Simulation summary

Task: estimate the HSE03+SOC result for TiTaNi2Al4 (Pmm2, #25) (-1% [001] uniaxial strain).
Answer: computed bandgap energy 0.00 eV

Task: estimate the r2SCAN result for iron germanium sulfide (Fe2GeS4) (I-42m, #121).
Answer: lowest optical-branch frequency at the BZ center (negative for an imaginary mode) 116.2 1/cm

Task: estimate the rVV10 result for titanium diselenide (TiSe2) (P2_1/c, #14) (remark: doubtful: it includes the strain energy of another functional's geometry).
Answer: formation energy per atom -0.90 eV per atom

Task: estimate the r2SCAN result for thallium bismuth sulfide (TlBiS2) (R3m, #160).
Answer: mean atomic volume 27.6 A^3/atom
When TlBiS2 (R-3m) is measured, the volume is 26.59 Å³/atom (295 K, diffraction).

Q: What does LDA (VWN) give for Ta2V2WMo (P4mm, #99)?
A: The computed bandgap energy is 0.00 eV.

Q: What does PBEsol give for ZrNi2Si2 (I4/mmm, #139) (under an applied pressure of 2.5 GPa)?
A: The N(E) within ~0.2 eV of EF is 0.582 states/eV per atom, the isotropic shear modulus μ (Hill approximation) is 91.51 GPa, the polycrystalline Young's modulus (Hill) is 237.6 GPa, the c11 is 289.6 GPa, the c12 is 122.8 GPa and the c13 is 159.6 GPa.

Q: What does r2SCAN give for Nb2Hf2GeSi (P4mm, #99) (lattice fixed to that of Nb2Ti2GeSi)?
A: The lowest optical-branch frequency at the BZ center (negative for an imaginary mode) is 112.6 1/cm.

Q: What does BLYP give for VPd2 (Cmcm, #63)?
A: The magnetic moment is 0.23 μ_B/atom.

Q: What does LDA give for Sc6SiGeC2 (Fm-3m, #225) ((001) biaxial strain, ε∥ = +1.6%, ε⊥ = 0)?
A: The computed bandgap energy is 0.00 eV.

Q: What does r2SCAN give for potassium tantalate (KTaO3) (Pm-3m, #221) (+1.2% [001] uniaxial strain)?
A: The strain energy per atom is 2.388 meV/atom and the uniaxial stress (+ tensile, − compressive) is 4.930 GPa.

Task: estimate the HSE06 result for Rh3Si (P4/mmm).
Answer: magnetic moment 0.61 μ_B/atom

Q: What does PBEsol give for MgSnPAs (I212121) (remark: doubtful)?
A: The static relative permittivity is 13.2.